DFT results

Within r2SCAN+rVV10, hexagonal intermetallic Ba₂CuZn (P6₃/mmc, #194) is found to have an atomic volume of 36.9 Å³/atom.
monoclinic La₆As₅Se (C2/m, #12) was studied in DFT-PBEsol, where its atomic volume equals 28.3 Å³/atom.
PdTe2 (P-3m1) was studied in vdW-DF-cx, where its atomic volume equals 24.1 Å³/atom. When it is measured, the volume is 23.90 Å³/atom (113 K, diffraction).
Within r2SCAN+rVV10, monoclinic Cu₂HgSiTe₃S (Cm, #8) is found to have an atomic volume of 25.2 Å³/atom.
Within r2SCAN+rVV10, monoclinic Ni(C₂H₃N)₂Br₂·4H₂O (P2₁/c, #14) is found to have an atomic volume of 11.2 Å³/atom. As measured, it has a volume of 11.73 Å³/atom (153 K, diffraction).
tetragonal Li₂GeVO₅ (P4/nmm, #129) was studied in r2SCAN+U, where its atomic volume equals 10.6 Å³/atom.
Within DFT-r2SCAN, Sc7V8TcO32 (C2) is found to have an atomic volume of 10.4 Å³/atom.
triclinic magnesium titanium vanadium oxide Mg₇TiV₈O₁₆ (P1̄, #2) was studied in DFT-HSE06, where its atomic volume equals 9.7 Å³/atom.
Hf11TiO12N8 (Pmm2) was studied in DFT-r2SCAN, where its atomic volume equals 13.8 Å³/atom.
hexagonal yttrium indium nitride Y₃InN₂ (P6₃/mmc, #194) was studied in r2SCAN+rVV10, where its atomic volume equals 18.8 Å³/atom.
Y7GaNb8O32 (P1) was studied in r2SCANh, where its atomic volume equals 12.1 Å³/atom.
Ti6CN3 (P21/m) was studied in DFT-r2SCAN, where its atomic volume equals 11.1 Å³/atom.